r2SCAN run on monoclinic ThTi₂N₄ [C2/c, #15] finished: volume = 13.0 Å³ per atom
r2SCAN+rVV10 run on monoclinic lithium fluorosulfate [C2/m, #12] finished: volume = 12.2 Å³ per atom; vs observed: volume 13.50 Å³/atom (diffraction)